Computed values

According to r²SCAN, B substituting for C (site 3 of 3) in Si$_{6}$C$_{5}$Ge in C222 (sublattice concentration 1/20) has a substitution energy E$_{sub}$ of 0.9 eV.

According to WC, C substituting for O in scheelite-type lutetium orthovanadate (sublattice concentration 1/16) (remark: doubtful: differences from other cells or methods may come from unequal k-meshes, smearings or other settings) has a max. atomic spin moment m$_{s}$ of 1.024 μB.

At the r²SCAN+D3(BJ) level, PtHf$_{3}$S$_{8}$ in P2/m shows a V/N of 22 A^3/atom.

At the AM05 level, the (110) surface plane of Co$_{3}$MoW$_{2}$ in Pmm2 (6.4 Å thick) shows a density of states N(E) averaged over approximately E$_{F}$ ± 0.2 eV of 1.301 states/eV per atom.

At the AM05 level, NiWO4 in P2/c (remark: not the ground state; doubtful) shows a calculated largest energy gap near the Fermi level of 0.380 eV. Experimentally, NiWO4 (P2/c) has a band gap of 2.97 eV (wolframite).

According to HSE, the (001) surface plane of ZnCaO$_{2}$ in Pnma (10.7 Å thick) has a surface energy σ of 1.2 J/m2.

At the HSE level, the (100) surface plane of ZnTa$_{2}$Ti$_{2}$ in Fmmm (3.5 Å thick) (remark: doubtful: it includes the strain energy of another functional's geometry) shows a surface energy σ of 2.2 J/m2.

At the PET-MAD-S 1.6 (machine-learned potential) level, SrGa2Al in Pnma shows a V/N of 23 A^3/atom.

At the r²SCAN+SOC level, Ga$_{2}$Nb$_{3}$Ta$_{3}$N$_{2}$ in Cm (remark: doubtful: it includes the strain energy of another functional's geometry) shows an E$_{form}$ of -0.8 eV per atom.

At the r²SCAN+rVV10 level, NiB (nickel monoboride) in I4$_{1}$/amd shows an E$_{form}$ of -0.2 eV per atom. Measurements on NiB (Cmcm) find a formation enthalpy of -0.2384 eV/atom (quoted from thermochemical reference data).

At the r²SCAN level, the (010) surface plane of AgPdS$_{4}$ in P2/c (7.7 Å thick) shows a mean distance to the closest neighbouring atom of 2.164 Å, a slab thickness d between the centres of the outermost atoms of 6.796 Å and a shortest interatomic distance d$_{min}$ of 2.046 Å.

At the HSE level, Hf5Zr2C3N4 in Cm shows a density of states N(E) averaged over approximately E$_{F}$ ± 0.4 eV of 0.199 states/eV per atom.

At the r²SCAN level, Au substituting for Pt (7-fold site) in SrPt3Si2 in P63/mmc (1 in 18) shows a lattice parameter along the a axis of 4.197 Å, a c of 14.65 Å, an average bond length at the dopant site (7 nearest neighbors) of 2.702 Å and a relative change in mean atomic volume of 0.468 %.

According to r²SCAN+SOC, AuVTi$_{2}$ in Ama2 has a density of states N(E) averaged over approximately E$_{F}$ ± 0.4 eV of 0.905 states/eV per atom.

According to MACE-MPA-0 (machine-learned potential), Pt$_{3}$CoHf$_{12}$ in Fm-3 has a V/N of 20 A^3/atom.

At the r²SCAN level, AlGa$_{3}$N$_{3}$As in Cm shows a lattice parameter along the a axis of 22.71 Å, a lattice parameter b of 3.368 Å and a c of 5.805 Å.